Calculated properties

| Crystal | Symmetry | Theory | Remark | Energy of formation [eV per atom] | lab value |
|---|---|---|---|---|---|
| rhombohedral TaTiSi2 | R-3m, rhombohedral | DFT-PBEsol | - | -0.31 | - |
| hexagonal MoZr2N | P63/mmc, hexagonal | AM05 | doubtful: it includes the strain energy of another functional's geometry | -0.80 | - |
| orthorhombic Pt2Mo | Immm, orthorhombic | PET-OMat-S (machine-learned potential) | - | -0.38 | - |
| Hf2TaC3 | P-3m1 | DFT (r2SCAN) | - | -1.04 | - |
| trigonal IrAg2Y3 | P-3m1, trigonal | PET-OMAD-S (machine-learned potential) | - | -0.52 | - |
| tetragonal NbSiAs | P4/nmm, tetragonal | DFT-PBEsol | - | -0.68 | - |
| Zr2CP | P-3m1 | PET-OMat-S (machine-learned potential) | - | -1.02 | - |
| tetragonal RuTaN | P4/nmm, tetragonal | DFT (r2SCAN) | - | -0.69 | - |
| tetragonal Al3Mo2 | I4/mmm, tetragonal | PET-OMat-S (machine-learned potential) | - | -0.10 | - |
| cubic Sc4Se3S | Pm-3m, cubic | PET-OMAD-S (machine-learned potential) | - | -1.77 | - |
| zinc-blende CdSe | F-43m | DFT (r2SCAN) | - | -0.75 | CdSe (P63mc): formation enthalpy -143 kJ/mol (298 K, experimental value quoted from handbooks) |
| trigonal ZrHf2CN2 | P3m1, trigonal | vdW-DF-cx | doubtful: it includes the strain energy of another functional's geometry | -1.84 | - |
| tetragonal ZnCu2Ni | P4/mmm, tetragonal | DFT-PBEsol | - | -0.13 | - |
| hexagonal Ag2TaTi | P-6m2, hexagonal | DFT-PBEsol | - | 0.21 | - |
| hexagonal HgKAs | P63/mmc, hexagonal | DFT-PBEsol | - | -0.36 | - |
| monoclinic Al2GaPSb2 | Cm, monoclinic | DFT-PBEsol | - | -0.22 | - |